Nb2AsP (Cm) by HSE06 hybrid DFT -> calculated Eg 0.00 eV
In4AlP5 (Imm2), -2.4% biaxial strain in the (100) plane, other dimensions held by HSE06@PBE -> calculated Eg 1.82 eV; vs experiment: Al0.2In0.8P (P63mc): band gap = 1.8 eV (nanostructure, 300 K, broad cathodoluminescence peak assigned to the shell)
Pb2HgTe3 (Imm2, #44) by DFT (PBE) -> calculated Eg 0.00 eV
ZrBi (P63/mmc, #194) by DFT-LDA -> calculated Eg 0.00 eV
hexagonal diamond silicon (P63/mmc, #194), +3.6% biaxial strain in the (0001) plane, other dimensions held by SCC-DFTB (tight binding) -> calculated Eg 0.58 eV; vs experiment: unstrained Si (4-layer polytype, P63/mmc): band gap = 1.2 eV (optical transmission)
Sc3GaO6 (R3, #146) by DFT-LDA -> calculated Eg 4.30 eV
Al3B5N8 (Imm2) by r2SCAN meta-GGA -> calculated Eg 2.81 eV
RbNaH2O2 (Pm, #6), +3% biaxial strain in the (001) plane by DFT-LDA -> calculated Eg 2.29 eV
beta-HGaO2 (Pmn21) by WC -> calculated Eg 3.24 eV; vs experiment: HGaO2 (Pnma): band gap = 4.9 eV (nanostructure, UV-vis absorption)
C15 HfZn2 (Fd-3m, #227) by DFT-LDA -> calculated Eg 0.00 eV; vs experiment: band gap = 0 eV (cubic Laves, MgCu2 type, a metal, no gap)
Ti4SeS7, freestanding sheet, -0.75% uniaxial strain along a shortest lattice vector by DFT (PBEsol) (remark: doubtful: the cells may differ in a second way, such as a distortion that only some of them made, so their differences needn't come from the stated change) -> calculated Eg 0.00 eV
Ga4Te2SeS (P3m1, #156) by HSE06@PBE -> calculated Eg 0.87 eV
calcium fluoride (P42/mnm, #136), +2.4% biaxial strain in the (001) plane by GW (G0W0@PBEsol) -> calculated Eg 10.27 eV; vs experiment: unstrained CaF2 (Fm-3m): optical gap = 11.2 eV (VUV reflectance)
CdZnS2 (Pm, #6), +1.5% biaxial strain in the (001) plane, other dimensions held by HSE06@PBE -> calculated Eg 2.34 eV
MoSi2-type TaNi2, +2.25% biaxial strain in the (100) plane, other dimensions held by DFT (PBE) -> calculated Eg 0.00 eV
Mo4AlS8 (F-43m), at 4.5 GPa by HSE06 hybrid DFT -> calculated Eg 0.00 eV
Zn3SSe2 (P3m1, #156), -0.5% uniaxial strain along [1-100] by GW (G0W0@PBE) -> calculated Eg 2.37 eV
Ni2InSb (Pmma, #51), +1% uniaxial strain along [001] by DFT (PBE) -> calculated Eg 0.00 eV
strontium titanate (Imma, #74), -2.4% biaxial strain in the (001) plane, other dimensions held by PW91 -> calculated Eg 2.03 eV; vs experiment: unstrained SrTiO3 (cubic perovskite, Pm-3m): band gap = 3.2 eV
WSeTe (P3m1), -2.4% biaxial strain in the (0001) plane by HSE06@PBE -> calculated Eg 0.93 eV
W2Mo2S3Se5 (P3m1), -0.8% biaxial strain in the (0001) plane by HSE06@PBE -> calculated Eg 1.03 eV
rutile titanium dioxide by GW (G0W0@PBE) -> calculated Eg 3.23 eV; vs experiment: band gap = 3.01 eV (rutile)
GeSi7 (Pmm2, #25), at 2 GPa by r2SCAN meta-GGA -> calculated Eg 0.68 eV
rock-salt cesium chloride, -1% uniaxial strain along [110] by HSE06 hybrid DFT -> calculated Eg 6.27 eV; vs experiment: unstrained CsCl (Pm-3m): band gap = 8.3 eV